DFT results

According to PBEsol, MnAl2O4 spinel (Fd-3m, cubic) (remark: not the ground state; doubtful: two programs disagree under PBEsol) has an elastic stiffness coefficient c12 of 159.6 GPa, a polycrystalline Poisson's ratio ν (Hill average) of 0.320 and a polycrystalline P-wave velocity of 8.503 km s⁻¹. In the lab, MnAl2O4 (Fd-3m) shows a C12 of 164.8 GPa (single crystal, Brillouin scattering).

According to PBEsol, the MgTi5N6 (010) surface (C2/m, monoclinic) (slab thickness = 13.4 Å) has a theoretical electronic band gap of 0.00 eV.

According to HSE06, a Si-on-Ga substitution (next to 2 Ga, 6 Zn and 4 Zr) in Zr2Zn3Ga3 (Pmmm, orthorhombic) (1 in every 12 substituted) has a substitutional energy of 0.28 eV.

According to r2SCAN, a neutral Fe vacancy (site 4 of 5) in Fe5Co5PtNi (Imm2) (24-atom cell, from the pure elements) has a formation energy of 2.69 eV.

At the MACE-MPA-0 (machine-learned potential) level, RuNiSi (Pnma) shows an E_f of -0.54 eV atom⁻¹.

At the r2SCAN+SOC level, the Pd3Sn (100) surface (I4/mmm, tetragonal) (slab thickness = 4.1 Å) shows a density of electronic states g(E) within roughly 0.2 eV on either side of the Fermi level of 0.525 states/eV per atom.

According to LDA, the (11-20) surface of SrSn2Ge2 (P-3m1) (9.6 Å film) has a density of electronic states g(E) within roughly 0.2 eV on either side of the Fermi level of 0.527 states/eV per atom.

At the r2SCAN level, ScMo3Fe8 (P3m1, trigonal) (remark: doubtful) shows a unit cell dimension a of 4.844 Å and a length of lattice vector c of 7.886 Å.

According to HISS, Ni substituting for Cu in IrCuIn4 (Fmmm) (1 in 4) has a density of electronic states g(E) within roughly 0.4 eV on either side of the Fermi level of 0.367 states/eV per atom.

At the PBEsol level, a Ta-on-Al substitution (6-fold site) in Pt2Al3 (P-3m1, trigonal) (1 in every 18 substituted) shows a density of electronic states g(E) within roughly 0.4 eV on either side of the Fermi level of 0.242 states/eV per atom.

According to PET-MAD-S 1.6 (machine-learned potential), the Pt3Te2 (0001) surface (R32, rhombohedral) (slab thickness = 10.6 Å) has a surface energy of 0.88 J/m².

According to PET-MAD-S 1.6 (machine-learned potential), Rb2InBiBr4Cl2 (P1, triclinic) has a polycrystalline transverse sound velocity of 1.092 km s⁻¹ and a Debye temperature from elastic constants of 108.6 K.